Calculated properties

Al5P3S3 (Pmm2); r2SCAN; volume per atom 21 Å³ per atom
Mg<sub>2</sub>NiWO<sub>6</sub> (R3); r²SCAN+U; volume per atom 10 Å³ per atom
Sr<sub>2</sub>RhIrO<sub>8</sub> (P-1); r2SCAN; volume per atom 15 Å³ per atom
CrHfN<sub>2</sub> (R-3m); r2SCAN; volume per atom 10 Å³ per atom
K3NdV2O8 (P21/m); r2SCAN; volume per atom 16 Å³ per atom
ScVCu<sub>4</sub>Al<sub>2</sub> (P4/mmm); r2SCAN; volume per atom 14 Å³ per atom
Hf3AlC2 MAX phase (P63/mmc); r2SCAN; volume per atom 15 Å³ per atom
GdCd<sub>4</sub>O(BO<sub>3</sub>)<sub>3</sub> (Cm); r2SCAN; volume per atom 12 Å³ per atom; vs experimental value: volume = 12.04 Å³/atom (293 K, diffraction)